DFT results

Within HSE06 hybrid DFT, Y$_{3}$As$_{2}$ (space group R-3m) is found to have an energy of formation of -1.37 eV/atom.
Within DFT (PBEsol), Fe$_{2}$CuAl$_{3}$ (space group P4/mmm) (-0.75% [110] uniaxial strain) is found to have a theoretical band gap of 0.00 eV.
Within AM05, LaSbO$_{3}$ (space group R3m) is found to have a theoretical smallest direct gap of 3.624 eV.
Within BLYP, SrMg6InGa (space group P4mm) is found to have an energy of formation of -0.21 eV/atom.
Mg$_{2}$Zn$_{2}$STe$_{3}$ (space group Pmm2) (+3% axial strain along [100] at fixed cross-section) was studied in HSEsol, where its theoretical smallest direct gap equals 2.017 eV.
Measurements on VIr (P4/mmm) find a volume of 13.79 Å³/atom (diffraction). Within HSE06 hybrid DFT, VIr (space group Pmma) is found to have a volume of 13.5 Å³/atom.
Nb$_{2}$WMo$_{9}$ (space group Immm) was studied in DFT-LDA, where its density of states within about 0.4 eV of the Fermi level equals 0.577 states/eV per atom.
MnPbSeTe (space group P4mm) was studied in r2SCAN+rVV10 (remark: not the ground state), where its energy of formation equals -0.55 eV/atom.